Simulation summary

Rb3Cs3Cd6AsP5 (space group P31m, #157), uniaxial [1-100] strain of -2.25% by SCAN -> calculated smallest valence-to-conduction band gap at the same k-point 0.354 eV
MnGe (space group P6/mmm), spins ferromagnetic by r2SCAN+rVV10 -> magnetization M 1.09 Bohr magnetons per atom [measured: MnGe (cubic B20 (FeSi type), P213): saturation moment per atom = 1 μB (ceramic, high-field magnetisation)]
ordered InP0.2Sb0.8 (space group I-4, #82), under 3 GPa pressure by r2SCAN -> mean atomic volume 31.3 Å3/atom
barium tin arsenide Ba2SnAs2 (space group Immm, #71) by RPA@r2SCAN -> formation energy -0.95 eV atom⁻¹
Co-Pd-Ni compound CoPd2Ni5 (space group Cmmm, #65) by EAM (force field) -> mean atomic volume 12.1 Å3/atom
CdIn4P4Se (space group R3m, #160) by r2SCAN -> electron effective mass m* 0.07 m_e
Pt2NiAl3 (space group P-4m2), at 4 GPa by r2SCAN -> electronic DOS in a window of about ±0.2 eV centered on the Fermi energy 0.464 states/eV per atom
Ti-Ir-Ni compound Ti4IrNi3 (space group R-3m, #166), +1.6% biaxial strain parallel to (0001) by optB88-vdW -> electronic DOS in a window of about ±0.2 eV centered on the Fermi energy 1.313 states/eV per atom
magnesium zinc mercury oxide Mg2ZnHg3O6 (space group C2/m, #12) by MACE-MPA-0 (machine-learned potential) -> mean atomic volume 14.1 Å3/atom
C6F4BrNO (space group P2_1, #4) by r2SCAN+D3(BJ) -> mean atomic volume 14.1 Å3/atom
LiBaAgHfS4 (space group P-42c, #112) by PBEsol -> hole effective mass (harmonic mean over directions) 0.696 m_e, median optical excitation energy 5.241 eV
zinc lead fluoride ZnPbF6 (space group P-3, #147) by PBEsol -> calculated smallest valence-to-conduction band gap at the same k-point 0.922 eV
Pt-Au compound PtAu5 (space group P2/m, #10) by PBEsol -> formation energy 0.02 eV atom⁻¹
monoclinic Pt3Si, +0.75% biaxial strain parallel to (001) by r2SCAN -> mean atomic volume 15.0 Å3/atom
FeO2I (space group C2/m) by HSE06 -> largest local magnetic moment (spin contribution) 4.188 Bohr magnetons
InGaSSe (space group Pmn21), +1% biaxial strain in the (001) plane by LDA (remark: doubtful: it relaxed to a cell whose proportions differ from the given one's by over 8%) -> mean atomic volume 22.4 Å3/atom